Q: What does MACE-MPA-0+D3(BJ) (machine-learned potential) give for trigonal BiSbTe3 [P3m1] (at 1 GPa)?
A: The cell volume per atom is 31.9 Å^3/atom.

Task: estimate the PBE result for trigonal ordered Cd0.5Zn0.5S0.5Se0.5 [P3m1].
Answer: cell volume per atom 24.8 Å^3/atom

Task: estimate the PBEsol result for orthorhombic Sc2YAlN4 [Pmmm] (at 5 GPa).
Answer: cell volume per atom 11.1 Å^3/atom

Task: estimate the PET-OMat-S+D3(BJ) (machine-learned potential) result for Sn3HfO8 [C2/m].
Answer: cell volume per atom 12.5 Å^3/atom

Task: estimate the GFN1-xTB (tight binding) result for trigonal ordered ZrS0.25Se1.5Te0.25 [P3m1] (+1% biaxial strain in the (0001) plane) (remark: doubtful: it relaxed to a cell whose proportions differ from the given one's by over 8%).
Answer: cell volume per atom 24.6 Å^3/atom

Q: What does MACE-MPA-0 (machine-learned potential) give for orthorhombic aluminum oxide [Pnma]?
A: The cell volume per atom is 8.4 Å^3/atom.
Experiment gives Al2O3 (R-3c) a volume of 8.50 Å³/atom (diffraction).

Q: What does PBE give for orthorhombic Ta2MoSi6 [C222]?
A: The cell volume per atom is 14.3 Å^3/atom.

Q: What does r²SCAN give for tetragonal Co4Hf4Si7 [I4/mmm]?
A: The cell volume per atom is 13.6 Å^3/atom.

Q: What does PET-OMAD-S (machine-learned potential) give for ZrTi3Si4 [Pm] (+2% biaxial strain in the (100) plane)?
A: The cell volume per atom is 15.7 Å^3/atom.

Q: What does PET-OMAD-S+D3(BJ) (machine-learned potential) give for monoclinic HfPtS4 [P2/m] (+1% biaxial strain in the (100) plane)?
A: The cell volume per atom is 18.5 Å^3/atom.

Q: What does PBE give for tetragonal cobalt disilicide [I4/mmm]?
A: The cell volume per atom is 12.1 Å^3/atom.
Experimentally, CoSi2 (Fm-3m) has a volume of 12.87 Å³/atom (diffraction).

Q: What does PBEsol give for cubic germanium monotelluride?
A: The cell volume per atom is 25.7 Å^3/atom.
In experiments on it, the volume is 27.27 Å³/atom (diffraction).

Task: estimate the CHGNet 0.3.0 (machine-learned potential) result for monoclinic ordered In0.75Al0.25P0.5As0.5 [Cm].
Answer: cell volume per atom 26.1 Å^3/atom

Task: estimate the PBE result for hexagonal elemental mercury [P6/mmm].
Answer: cell volume per atom 29.6 Å^3/atom
Experimentally, Hg (P21/c) has a volume of 45.13 Å³/atom (diffraction).

Q: What does PBE give for cubic Ce2ZnZrO6 [Fm-3m]?
A: The cell volume per atom is 13.4 Å^3/atom.

Q: What does PET-OMat-S (machine-learned potential) give for hexagonal Ru5Si3 [P6_3/mcm]?
A: The cell volume per atom is 13.5 Å^3/atom.

Task: estimate the GFN1-xTB (tight binding) result for Ga5AlN6 [P3m1] (-2.4% biaxial strain in the (0001) plane).
Answer: cell volume per atom 12.4 Å^3/atom

Q: What does PET-MAD-S 1.6+D3(BJ) (machine-learned potential) give for 1T-HfS2 [P-3m1]?
A: The cell volume per atom is 22.4 Å^3/atom.

Task: estimate the PBEsol result for tetragonal BaSnNb2O6 [P4/mmm] (-1% biaxial strain in the (001) plane).
Answer: cell volume per atom 13.1 Å^3/atom

Task: estimate the vdW-DF-C09 result for Ga2AlP3 [Imm2].
Answer: cell volume per atom 20.8 Å^3/atom

Q: What does GFN1-xTB (tight binding) give for SnSi7 [P-43m]?
A: The cell volume per atom is 23.0 Å^3/atom.

Task: estimate the rev-vdW-DF2 result for orthorhombic Na6Cl5Br [Cmmm] (-1% biaxial strain in the (010) plane).
Answer: cell volume per atom 22.8 Å^3/atom

Q: What does MACE-MPA-0 (machine-learned potential) give for orthorhombic molybdenum tetraboride [Immm]?
A: The cell volume per atom is 8.6 Å^3/atom.

Q: What does MACE-MPA-0 (machine-learned potential) give for monoclinic Ti2ZrMoSi4 [Pm]?
A: The cell volume per atom is 15.3 Å^3/atom.